- Fe3SO6 [R3], at 5 GPa: r²SCAN length of lattice vector a 5.147 Å, c 14.48 Å, density 4.431 g/cm^3, mean distance to the closest neighbouring atom 1.755 Å, shortest center-to-vertex distance in the Fe coordination polyhedron 1.813 Å, first-shell Fe bond distance (max.) 2.106 Å
- Zr3FeAl2C [Fd-3m]: GGA-PBE length of lattice vector a 12.15 Å
- WMoS2Te2, atomically thin sheet: r²SCAN length of lattice vector a 3.379 Å, unit-cell parameter b 5.798 Å, mean distance to the closest neighbouring atom 2.507 Å, height difference Δz between the highest and lowest atoms 3.671 Å, shortest center-to-vertex distance in the Mo coordination polyhedron 2.434 Å, first-shell Mo bond distance (max.) 2.725 Å
- tetragonal tin monoxide, +2.4% strain applied along the [001] axis: PBE+D3(BJ) length of lattice vector a 3.832 Å, c 4.862 Å, density 6.267 g/cm^3, mean distance to the closest neighbouring atom 2.244 Å, shortest center-to-vertex distance in the Sn coordination polyhedron 2.244 Å, first-shell Sn bond distance (max.) 2.244 Å; vs experiment: unstrained SnO (P4/nmm): density = 6.3 g/cm³; unstrained SnO (tetragonal PbO (B10) type, P4/nmm): a = 3.804, c = 4.826 Å
- GeSi3O8 [C2]: GGA-PBE length of lattice vector a 7.185 Å, unit-cell parameter b 7.177 Å, c 7.083 Å, density 2.591 g/cm^3, mean distance to the closest neighbouring atom 1.650 Å, cell angle beta (conventional cell) 90.30 deg
- KLaSiS4 [P2_1/m], -0.5% strain applied along the [100] axis: r²SCAN length of lattice vector a 6.579 Å, unit-cell parameter b 6.625 Å, c 8.727 Å, density 3.055 g/cm^3, mean distance to the closest neighbouring atom 2.390 Å, shortest center-to-vertex distance in the La coordination polyhedron 2.887 Å; vs experiment: unstrained KLaSiS4 (monoclinic): density = 3.127 g/cm³ (single crystal, from X-ray cell)
- Ca3InMnO6 [C2/c]: PBE+U length of lattice vector a 8.956 Å, unit-cell parameter b 9.381 Å, c 6.715 Å, cell angle beta (conventional cell) 90.80 deg
- VNbO4 [P-42_1m], FM spin arrangement: GGA-PBE length of lattice vector a 4.723 Å, c 5.978 Å, density 5.176 g/cm^3, mean distance to the closest neighbouring atom 1.983 Å
- WMo [Cmmm]: DFT-LDA length of lattice vector a 3.128 Å, unit-cell parameter b 4.427 Å, c 4.430 Å, density 15.15 g/cm^3, mean distance to the closest neighbouring atom 2.710 Å
- GeSi2N4 [P2_1/m]: GGA-PBEsol length of lattice vector a 7.742 Å, unit-cell parameter b 2.965 Å, c 7.774 Å, density 3.958 g/cm^3, mean distance to the closest neighbouring atom 1.748 Å, cell angle beta (conventional cell) 119.6 deg
- PbBi2ZrO6 [R32], external pressure of 6 GPa: r²SCAN length of lattice vector a 6.113 Å, c 14.37 Å, density 8.705 g/cm^3, mean distance to the closest neighbouring atom 2.137 Å, mean Zr-site bond distance (CN = 3) 1.940 Å
- Ga8Se7S [Cm]: PBE+D3(BJ) length of lattice vector a 13.02 Å, unit-cell parameter b 7.517 Å, c 8.203 Å, density 4.901 g/cm^3, mean distance to the closest neighbouring atom 2.444 Å, cell angle beta (conventional cell) 105.3 deg
- Be2NbScSi2 [P-3m1], external pressure of 4 GPa: GGA-PBEsol length of lattice vector a 3.649 Å, c 6.843 Å, density 4.462 g/cm^3, mean distance to the closest neighbouring atom 2.300 Å, mean Nb-site bond distance (CN = 12) 2.673 Å
- Ge3Ta5C5Sn3 [P3m1], external pressure of 4 GPa: rev-vdW-DF2 length of lattice vector a 3.289 Å, c 29.29 Å, density 9.312 g/cm^3, mean distance to the closest neighbouring atom 2.212 Å, shortest center-to-vertex distance in the Ta coordination polyhedron 2.029 Å, first-shell Ta bond distance (max.) 2.738 Å
- MnFe2Co2 [Imm2], -1% strain applied along the [100] axis: GGA-PBEsol (remark: doubtful) length of lattice vector a 2.409 Å, unit-cell parameter b 3.460 Å, c 12.14 Å, density 9.334 g/cm^3, mean distance to the closest neighbouring atom 2.409 Å, shortest center-to-vertex distance in the Co coordination polyhedron 2.409 Å
- Na3WN3 [Cc], +1% (010) biaxial strain: GGA-PBE length of lattice vector a 13.98 Å, unit-cell parameter b 11.01 Å, c 6.496 Å, density 4.401 g/cm^3, mean distance to the closest neighbouring atom 2.110 Å, shortest center-to-vertex distance in the Na coordination polyhedron 2.366 Å; vs experiment: Na3WN3 (Cc): a = 13.81, b = 10.983, c = 6.395 Å (diffraction, on the paper's own axes)